Computed values

compound & space group & system & theory & remark & result & experiment \\
\hline
rhombohedral UCdO$_{4}$ (uranium cadmium oxide) & #166 & +3% biaxial strain in the (0001) plane & r2SCAN & - & mean electron mass 3.58 electron masses & - \\
orthorhombic LaLu$_{2}$TaO$_{7}$ (lanthanum lutetium tantalum oxide) & #63 & -0.75% biaxial strain in the (001) plane & r2SCAN & - & longest distance from Ta to its first shell of neighbours 2.012 Å; strain normal to the (001) plane 0.517 % & - \\
orthorhombic Sr$_{2}$Rh$_{2}$Ru intermetallic & #71 & - & PBEsol & - & net moment 0.27 μB per atom & - \\
monoclinic magnesium metaphosphate (MgP$_{2}$O$_{6}$) & #12 & - & PBEsol & - & median energy of the optical transitions 11.80 eV & - \\
LaIrRhPt3 & Imma & - & PBEsol & - & density of states within about 0.4 eV of the Fermi level 0.753 states/eV per atom; shear modulus (Hill average) 93.87 GPa; Young's modulus (Hill average) 245.4 GPa; Poisson's ratio (Hill average) 0.307; longitudinal speed of sound in a polycrystal 4.613 km/s; transverse speed of sound in a polycrystal 2.435 km/s & - \\
Ru5RhCo10 & C222 & - & r2SCAN & - & density of states within about 0.4 eV of the Fermi level 1.036 states/eV per atom; spin polarisation near the Fermi level -20.15 %; largest spin moment on one atom 1.905 μB & - \\
GeSi6C3 & R3m & at 4.5 GPa & r²SCAN+rVV10 & - & change in volume -7.897 % & - \\
tetragonal nickel dioxide (NiO$_{2}$) & #136 & - & HSE06 & doubtful: it includes the strain energy of another functional's geometry & energy relative to the P-3m1 structure 145.3 meV/atom & - \\
orthorhombic AgCd$_{2}$GaS$_{4}$ (silver cadmium gallium sulfide) & #31 & -4.5% biaxial strain in the (001) plane & PBEsol+D3(BJ) & - & hole mass (harmonic mean over directions) 0.385 m_e & - \\
rhombohedral As$_{7}$B$_{3}$In$_{4}$ & #160 & - & r2SCAN & - & density 5.480 g/cm³; mean distance to the nearest neighbour 2.290 Å; lattice constant a 3.923 Å; lattice constant c 69.32 Å; mean distance from the In site to its 4 nearest neighbours 2.560 Å & - \\
hexagonal MoNbSeTe$_{3}$ & #187 & - & rev-vdW-DF2 & - & density of states within about 0.4 eV of the Fermi level 0.541 states/eV per atom & - \\
rhombohedral LaPSZn & #166 & - & PET-MAD-S 1.6 (machine-learned potential) & - & bulk modulus 50 GPa & - \\
triclinic HgGaBr$_{4}$ (mercury gallium bromide) & #2 & - & PET-OMAD-S+D3(BJ) (machine-learned potential) & without LO-TO splitting & top optical phonon 292 cm⁻¹ & - \\
CdSeSnTe & - & ultrathin sheet, +1% biaxial strain in its plane & r2SCAN & - & mean distance to the nearest neighbour 2.777 Å; height between the outermost atoms 5.031 Å; shortest distance from Te to its first shell of neighbours 2.720 Å; longest distance from Te to its first shell of neighbours 2.720 Å & - \\
rhombohedral Na$_{2}$LiCu$_{3}$C$_{6}$ (sodium lithium copper carbide) & #155 & on the lattice of Na2LiAu3C6 & DSH & - & onset of strong absorption (10 per μm) 5.010 eV; reflectance at 589 nm 7.797 %; refractive index at 589 nm 1.775; extinction coefficient at 589 nm 0.000; refractive index at 193 nm 1.721; extinction coefficient at 193 nm 0.704 & - \\
monoclinic C$_{10}$H$_{22}$Cl$_{4}$Se$_{2}$Sn & #15 & at 2 GPa & HSE06+D3 & - & longest distance from Cl to its first shell of neighbours 3.213 Å; change in volume -13.66 % & - \\
inverse trirutile O$_{6}$V$_{2}$W & - & - & PBEsol & - & density of states within about 0.4 eV of the Fermi level 0.568 states/eV per atom; spin polarisation near the Fermi level 44.09 %; largest spin moment on one atom 1.254 μB & ordered moment = 0.9 μB (for V, neutron powder diffraction) \\
tetragonal Cd$_{2}$LaInSi (cadmium lanthanum indium silicide) & #107 & - & HSE06 & - & density of states within about 0.2 eV of the Fermi level 0.421 states/eV per atom & - \\
monoclinic C$_{3}$Ge$_{3}$Si$_{4}$ & #8 & at 8 GPa & PBEsol & - & volume 13.1 Å³ per atom & - \\
hexagonal V$_{5}$Ta intermetallic & #189 & - & HSE06 & doubtful: it includes the strain energy of another functional's geometry & energy of formation 0.31 eV per atom & - \\
tetragonal YC2 & I4/mmm & +1% uniaxial strain along [110] & LDA & - & volume 13.1 Å³ per atom & unstrained YC2 (I4/mmm): volume = 13.95 Å³/atom (diffraction) \\
tetragonal Ti$_{3}$Ga$_{2}$ intermetallic & #127 & - & HSE03 & - & elastic constant C33 150.6 GPa; elastic constant C44 124.9 GPa; Poisson's ratio (Hill average) 0.256; longitudinal speed of sound in a polycrystal 6.364 km/s; transverse speed of sound in a polycrystal 3.647 km/s; elastic Debye temperature 476.5 K & - \\
rhombohedral CrRuIrGa intermetallic & #160 & +2% uniaxial strain along [1-100], other dimensions held & PET-OMat-S (machine-learned potential) & - & energy relative to the unstrained cell 6.458 meV/atom; uniaxial stress, positive in tension 7.330 GPa & - \\
hexagonal UHg$_{2}$ intermetallic & #191 & +3.6% biaxial strain in the (0001) plane, other dimensions held & r2SCAN & doubtful & lowest optical phonon at the zone centre (negative if imaginary) 44.79 cm⁻¹ & - \\
tetragonal Ba$_{2}$CoPtN (barium cobalt platinum nitride) & #123 & on the lattice of Ca2CoPtN & r2SCAN & doubtful & largest spin moment on one atom 0.130 μB & - \\
Rb2SeI6 & Fm-3m & - & HSE06 & doubtful & hole mass (harmonic mean over directions) 0.855 m_e & - \\
scheelite-type hafnium germanate & - & - & PET-OMAD-S (machine-learned potential) & - & volume 10.2 Å³ per atom & volume = 10.34 Å³/atom (diffraction) \\
orthorhombic FePd$_{2}$Se$_{2}$ (iron palladium selenide) & #72 & -2.4% uniaxial strain along [010] & HSE06 & - & calculated band gap 0.00 eV & - \\
orthorhombic MnFe$_{2}$ intermetallic & #69 & +1.6% biaxial strain in the (001) plane & PBEsol & - & calculated band gap 0.00 eV & - \\
rhombohedral As$_{4}$C$_{5}$ & #161 & at 6 GPa & rev-vdW-DF2 & - & volume 12.5 Å³ per atom & - \\
tetragonal strontium orthosilicate (Sr$_{2}$SiO$_{4}$) & #139 & - & revTPSS & - & calculated band gap 4.22 eV & - \\
trigonal Br$_{6}$SbSnTl & #149 & - & HSE12s & - & volume 39.1 Å³ per atom & - \\